Task: estimate the DFT (PBE) result for Y4Fe9Si5 (space group R3m).
Answer: volume 14.7 Å³/atom

Task: estimate the DFT (PBEsol) result for MgS8Y4Zn (space group F-43m) (+1.5% uniaxial strain along [111]).
Answer: volume 23.6 Å³/atom

Q: What does r2SCAN meta-GGA give for Ge2Si (space group I4/mmm) (remark: doubtful: it relaxed to a cell whose proportions differ from the given one's by over 8%)?
A: The volume is 19.1 Å³/atom.

Q: What does DFT (PBE) give for BaSrMg4Bi4 (space group P-3m1) (+2.4% uniaxial strain along [1-100])?
A: The volume is 34.3 Å³/atom.

Task: estimate the PET-MAD-S 1.6 (machine-learned potential) result for B4Cr3 (space group Immm) (+2% biaxial strain in the (001) plane).
Answer: volume 8.0 Å³/atom
In the lab, unstrained B4Cr3 (Immm) shows a volume of 8.20 Å³/atom (diffraction).

Task: estimate the rigid-ion Morse (force field) result for Si3GeO8 (space group C2).
Answer: volume 14.5 Å³/atom

Task: estimate the DFT (PBE) result for PtY2Zn (space group P4/mmm) (+1% biaxial strain in the (001) plane).
Answer: volume 22.4 Å³/atom

Task: estimate the rigid-ion Morse (force field) result for Mg3O5Zn2 (space group R-3m) (+3% uniaxial strain along [0001]).
Answer: volume 9.5 Å³/atom

Q: What does DFT (PBE) give for ZrWTi2N4 (space group P-3m1)?
A: The volume is 10.6 Å³/atom.

Q: What does DFT (PBEsol) give for Al2F8KRb (space group Cmmm)?
A: The volume is 13.5 Å³/atom.

Q: What does DFT (PBEsol) give for D023 Al3Hf (+3% biaxial strain in the (110) plane)?
A: The volume is 17.6 Å³/atom.

Task: estimate the revTPSS result for Si4GeSn3 (space group Cmm2).
Answer: volume 25.5 Å³/atom